Calculated properties

LaAu2Si2 (I4/mmm), In substituting for Si, under -1% of biaxial strain in the (001) plane, 1 in 10 / PBEsol / lattice constant a: 4.275 Å / lattice constant c: 10.46 Å / mean distance from the doped site to its 5 nearest neighbours: 2.690 Å / change in volume per atom: 1.530 %
Ru2N (R-3m), (11-20) surface, thickness t = 4.1 Å / PBEsol / surface energy: 2.1 J/m²
Ag6AsPS8 (Pm) / MACE-MPA-0 (machine-learned potential) / bulk modulus: 46 GPa
2H-tantalum disulfide (P63/mmc), atomically thin sheet, 2 ML / PBE+D3(BJ) / work function: 6.0 eV [lab value: TaS2 (P63/mmc): work function 5.6 eV]
rutile GeO2 (P42/mnm), (001) surface, 5.8 Å film / PBE / electron affinity: 5.9 eV
ZrSiC2 (P63mc) / PBEsol / volume: 13 Å³ per atom
CsO3Cl (Pmn21), (1 0 0) surface, thickness t = 13.1 Å / PW91 (remark: doubtful: it includes the strain energy of another functional's geometry) / surface energy: 0.2 J/m²
ordered Mg0.5Zn0.5O (Pmn21), (1 0 0) surface, thickness t = 6.5 Å / PBEsol / electron affinity: 3.6 eV
CsLuS2 (P63/mmc), neutral S vacancy defect, 32-atom supercell, referenced to the pure elements / PBEsol / defect formation energy: 4.7 eV
ordered Mg0.5Zn0.5Cl2 (P2/m), atomically thin sheet, 2 ML / HSE06 / ionization potential: 8.9 eV
ordered Hg0.5Zn0.5S (P2) / rSCAN / computed widest gap near the Fermi level: 0.599 eV / computed gap between filled and empty levels: 0.599 eV
CoPdNi (P3m1), Ag dopant on a Ni site, x_Ag = 25% / LDA / density of states within about 0.4 eV of the Fermi level: 1.181 states/eV per atom / spin polarisation near the Fermi level: -67.20 % / net spin moment of the cell: 10.19 μB / largest spin moment on one atom: 1.862 μB
Co2PtPdSi2 (P-4m2), In dopant on a Pd site, 1 of 4 replaced / PBE / density of states within about 0.4 eV of the Fermi level: 0.405 states/eV per atom
L-antimony(III) oxyfluoride (Pnma), neutral O vacancy defect, 24-atom supercell, referenced to the pure elements / r2SCAN+D3(BJ) / defect formation energy: 4.3 eV
In3GaP4 (Cm) / PBE / lattice constant a: 15.32 Å / lattice constant b: 4.124 Å / lattice constant c: 7.147 Å
Cd2HgTe3 (P3m1), Ag dopant on a Hg site, 1 of 4 replaced / MS2 / computed widest gap near the Fermi level: 0.378 eV / computed gap between filled and empty levels: 0.000 eV
zinc-blende Sn0.5Ge0.5, (1 1 0) surface, hydrogen-terminated film, 6.5 Å thick / PBEsol / electron affinity: 3.7 eV
Ti3Co2NiGeSi2 (Pm) / PBE / volume: 13 Å³ per atom
BaSrO2 (P4/mmm) / PBE+D3(BJ) (remark: doubtful: the cell and its end members may not have kept one structure) / energy of mixing from BaO and SrO in the Fm-3m structure: 52.80 meV/atom
K2TaNbO6 (Fm-3m), Ru substituting for Ta, 1 in 4 / PBE0@PBE / computed gap between filled and empty levels: 2.684 eV / net spin moment of the cell: 3.004 μB / largest spin moment on one atom: 1.767 μB
NdBi2O4Br (P4/mmm) / PBEsol / density of states within about 0.4 eV of the Fermi level: 0.613 states/eV per atom / spin polarisation near the Fermi level: 96.88 % / largest spin moment on one atom: 2.780 μB
YSc2AlN4 (Pmm2) / PBEsol (remark: doubtful: the gap is so narrow that the bands may be inverted) / hole mass (harmonic mean over directions): 0.282 m_e
ordered PbS0.25Se0.75 (P4/mmm) / r²SCAN / lattice constant a: 4.332 Å / lattice constant c: 12.28 Å
Hf2TiC3 (P-3m1), Mn substituting for Ti, 1 in 4 / r2SCAN+rVV10 / density of states within about 0.4 eV of the Fermi level: 0.124 states/eV per atom / spin polarisation near the Fermi level: -5.16 % / net spin moment of the cell: 2.818 μB / largest spin moment on one atom: 2.890 μB
zinc-blende SiGe (F-43m) / GFN1-xTB (tight binding) / volume: 23 Å³ per atom
Ga6PNAs3Sb (Cm) / PET-MAD-S 1.6 (machine-learned potential) / energy of formation: -0.3 eV per atom
Mo3Se2STe3, atomically thin sheet / LDA (remark: doubtful) / mean electron mass: 0.64 electron masses
HfWN2 (P-6m2), (11-20) surface, thickness t = 8.7 Å / LDA / mean distance to the nearest neighbour: 2.097 Å / distance between the film's outermost nuclei: 7.413 Å / shortest distance between two atoms: 1.985 Å
ordered Na0.5Li1.5S (Fd-3m), neutral S interstitial, supercell of 24 atoms / LDA (remark: doubtful: the moment doesn't fit the electron count, so bands are partly filled on this k-mesh) / net spin moment of the cell: 1.437 μB / largest spin moment on one atom: 0.261 μB
VF2 (P42/mnm), (001) surface, 4.9 Å film / PBEsol / mean distance to the nearest neighbour: 1.987 Å / distance between the film's outermost nuclei: 3.009 Å / shortest distance between two atoms: 1.981 Å
rock-salt HfC (Fm-3m), (110) surface, 6.6 Å film / PBE / surface energy: 3.5 J/m² [lab value: HfC (phase not stated): mean surface energy 2.13 J/m² (1723 K, multiphase equilibrium)]
ordered Mg0.5Cd0.5Se (R3m), (11-20) surface, thickness t = 6.5 Å / r²SCAN / ionization potential: 6.1 eV